Q: What does PET-OMat-S (machine-learned potential) give for RuPd (P4/mmm) (keeping the NiRu lattice)?
A: The C44 is 302.0 GPa, the ν_VRH is 0.311, the longitudinal sound speed in the polycrystalline material is 7.374 km s⁻¹, the vt (polycrystal) is 3.862 km s⁻¹ and the θD from the mean sound velocity is 556.6 K.

Q: What does r²SCAN give for CdLi (Pm-3m) (at 1 GPa)?
A: The C44 is 40.58 GPa and the ν_VRH is 0.266.

Task: estimate the SevenNet-l3i5 (machine-learned potential) result for Al2Zr5C3 (R-3m).
Answer: C44 75.01 GPa

Task: estimate the PBEsol result for TiAs (Fm-3m).
Answer: C44 41.28 GPa

Task: estimate the SevenNet-0 (machine-learned potential) result for InNbLaC (P63mc).
Answer: C44 34.64 GPa

Task: estimate the MEAM (force field) result for MnFeCo (I4mm).
Answer: C44 75.75 GPa, ν_VRH 0.355, longitudinal sound speed in the polycrystalline material 5.577 km s⁻¹, vt (polycrystal) 2.647 km s⁻¹ and θD from the mean sound velocity 391.1 K

Measurements on CdTe (F-43m) find a longitudinal speed of sound of 3.08 km/s. Measurements on CdTe (phase not stated) find a Debye temperature of 158 K (bulk value). Measurements on CdTe (zincblende, F-43m) find a Poisson's ratio of 0.41 and a transverse speed of sound of 1.7 km/s (300 K).
Task: estimate the PET-OMat-S (machine-learned potential) result for wurtzite cadmium telluride (P63mc) (Cmc2₁ starting structure).
Answer: C44 10.91 GPa, total energy per atom referenced to the wurtzite (B4) structure 0.00 meV per atom, ν_VRH 0.326, longitudinal sound speed in the polycrystalline material 2.995 km s⁻¹, vt (polycrystal) 1.522 km s⁻¹ and θD from the mean sound velocity 153.2 K

Q: What does PET-MAD-S 1.6 (machine-learned potential) give for Pb2RbI5 (I4/mcm)?
A: The C44 is 7.68 GPa.

Task: estimate the r²SCAN result for half-Heusler TaFeSb (F-43m).
Answer: C44 82.78 GPa, ν_VRH 0.278, longitudinal sound speed in the polycrystalline material 5.265 km s⁻¹, vt (polycrystal) 2.919 km s⁻¹ and θD from the mean sound velocity 374.4 K

Q: What does PET-OMat-S (machine-learned potential) give for PbGe3 (P63mc)?
A: The C44 is 22.29 GPa, the ν_VRH is 0.272, the longitudinal sound speed in the polycrystalline material is 3.496 km s⁻¹, the vt (polycrystal) is 1.958 km s⁻¹ and the θD from the mean sound velocity is 212.0 K.

Task: estimate the PET-OMat-S (machine-learned potential) result for Co3Mn (P4/mmm).
Answer: C44 129.8 GPa, ν_VRH 0.286, longitudinal sound speed in the polycrystalline material 5.417 km s⁻¹, vt (polycrystal) 2.967 km s⁻¹ and θD from the mean sound velocity 437.4 K

Q: What does SevenNet-l3i5 (machine-learned potential) give for ZrSiC2 (R3m) (remark: doubtful: the cell is unstable against strain in DFT)?
A: The C44 is 27.25 GPa, the ν_VRH is 0.348, the longitudinal sound speed in the polycrystalline material is 7.149 km s⁻¹, the vt (polycrystal) is 3.450 km s⁻¹ and the θD from the mean sound velocity is 480.1 K.

Task: estimate the PET-OMAD-S (machine-learned potential) result for TaSiC2 (P63mc).
Answer: C44 54.77 GPa, ν_VRH 0.312, longitudinal sound speed in the polycrystalline material 6.346 km s⁻¹, vt (polycrystal) 3.318 km s⁻¹ and θD from the mean sound velocity 479.8 K

Q: What does PET-MAD-S 1.6 (machine-learned potential) give for ordered Mg0.5Zn0.5Se (R-3m)?
A: The C44 is 29.59 GPa.

Task: estimate the Stillinger-Weber (force field) result for Hg3ZnSe4 (P3m1).
Answer: C44 16.50 GPa, ν_VRH 0.337, longitudinal sound speed in the polycrystalline material 3.279 km s⁻¹, vt (polycrystal) 1.625 km s⁻¹ and θD from the mean sound velocity 181.8 K

Q: What does SevenNet-0 (machine-learned potential) give for FeRuBi2O6 (R3)?
A: The C44 is 30.64 GPa.

Experimentally, Au (Fm-3m) has a C44 of 42 GPa (fcc, 298 K).
Task: estimate the r²SCAN result for gold.
Answer: C44 26.62 GPa

Task: estimate the MACE-MPA-0 (machine-learned potential) result for MgCu2SiO4 (P-3m1).
Answer: C44 38.01 GPa

In the lab, AlAs (F-43m) shows a Poisson's ratio of 0.27, a Knoop hardness of 5 GPa and a longitudinal speed of sound of 5.7 km/s (approximate, derived from GaAs/AlAs superlattice line frequencies with elastic model, along growth axis, Raman folded acoustic phonons). In the lab, AlAs (cubic, F-43m) shows a Debye temperature of 417 K (300 K).
Q: What does MACE-MPA-0 (machine-learned potential) give for wurtzite AlAs (P63mc)?
A: The C44 is 29.13 GPa, the ν_VRH is 0.323, the theoretical Vickers hardness (Hv, empirical model) is 5.206 GPa, the longitudinal sound speed in the polycrystalline material is 6.046 km s⁻¹, the vt (polycrystal) is 3.095 km s⁻¹ and the θD from the mean sound velocity is 360.3 K.

Q: What does PET-OMat-S (machine-learned potential) give for CoRuMo4 (R-3m)?
A: The C44 is 29.36 GPa.

Task: estimate the PET-OMAD-S (machine-learned potential) result for Ge5Si7 (P3m1).
Answer: C44 39.17 GPa, ν_VRH 0.254, theoretical Vickers hardness (Hv, empirical model) 6.943 GPa, longitudinal sound speed in the polycrystalline material 6.156 km s⁻¹, vt (polycrystal) 3.535 km s⁻¹ and θD from the mean sound velocity 423.4 K

Q: What does MACE-MPA-0 (machine-learned potential) give for ZnCdSi2O6 (R3)?
A: The C44 is 26.70 GPa, the ν_VRH is 0.278, the longitudinal sound speed in the polycrystalline material is 5.905 km s⁻¹, the vt (polycrystal) is 3.276 km s⁻¹ and the θD from the mean sound velocity is 492.7 K.

In the lab, Se (P3121) shows a C44 of 14.9 GPa (hexagonal, single crystal, 300 K), a Poisson's ratio of 0.27 (from measured elastic constants, ultrasonic), a longitudinal speed of sound of 3350 m/s (293 K) and a Debye temperature of 150 K (hexagonal). In the lab, Se (amorphous) shows a transverse speed of sound of 0.96 km/s (290 K).
Q: What does PET-MAD-S 1.6+D3(BJ) (machine-learned potential) give for trigonal selenium (P3121)?
A: The C44 is 15.13 GPa, the ν_VRH is 0.239, the longitudinal sound speed in the polycrystalline material is 2.219 km s⁻¹, the vt (polycrystal) is 1.300 km s⁻¹ and the θD from the mean sound velocity is 142.0 K.

Q: What does PET-MAD-S 1.6 (machine-learned potential) give for wurtzite magnesium selenide (P63mc)?
A: The C44 is 15.53 GPa, the ν_VRH is 0.338, the longitudinal sound speed in the polycrystalline material is 4.660 km s⁻¹, the vt (polycrystal) is 2.307 km s⁻¹ and the θD from the mean sound velocity is 259.0 K.

Task: estimate the SevenNet-0 (machine-learned potential) result for TiZrHfN3 (P3m1).
Answer: C44 146.3 GPa, ν_VRH 0.325, longitudinal sound speed in the polycrystalline material 6.813 km s⁻¹, vt (polycrystal) 3.466 km s⁻¹ and θD from the mean sound velocity 516.8 K

When PbTiO3 (Pm-3m) is measured, the C44 is 62 GPa (cubic paraelectric, 783 K). When PbTiO3 (tetragonal perovskite, P4mm) is measured, the Poisson's ratio is 0.2. When PbTiO3 (P4mm) is measured, the Debye temperature is 337 K (polycrystal, calorimetric, specific heat).
Q: What does r²SCAN give for cubic PTO?
A: The C44 is 108.1 GPa, the ν_VRH is 0.273, the longitudinal sound speed in the polycrystalline material is 6.329 km s⁻¹, the vt (polycrystal) is 3.538 km s⁻¹ and the θD from the mean sound velocity is 509.0 K.

Q: What does SevenNet-l3i5 (machine-learned potential) give for AlGaIn2Sb4 (R3m)?
A: The C44 is 12.42 GPa, the ν_VRH is 0.319, the theoretical Vickers hardness (Hv, empirical model) is 2.203 GPa, the longitudinal sound speed in the polycrystalline material is 3.295 km s⁻¹, the vt (polycrystal) is 1.699 km s⁻¹ and the θD from the mean sound velocity is 175.9 K.

Q: What does PBE give for ZnBa3P2S (P4/mmm)?
A: The C44 is -0.58 GPa.

Q: What does PET-OMat-S (machine-learned potential) give for AlInMn4C2 (P-6m2)?
A: The C44 is 81.44 GPa.

Task: estimate the PET-OMat-S (machine-learned potential) result for ZrBaCs2S4 (P-3m1).
Answer: C44 12.16 GPa

Task: estimate the SevenNet-l3i5 (machine-learned potential) result for Ti3Co3GeSi2 (P-62m).
Answer: C44 82.69 GPa, ν_VRH 0.312, longitudinal sound speed in the polycrystalline material 6.247 km s⁻¹, vt (polycrystal) 3.268 km s⁻¹ and θD from the mean sound velocity 460.6 K

Q: What does SevenNet-0 (machine-learned potential) give for Sn2Ge3C7 (P3m1) (remark: doubtful: it relaxed to a cell whose proportions differ from the given one's by over 8%)?
A: The C44 is 12.84 GPa, the ν_VRH is 0.338, the longitudinal sound speed in the polycrystalline material is 4.471 km s⁻¹, the vt (polycrystal) is 2.212 km s⁻¹ and the θD from the mean sound velocity is 318.2 K.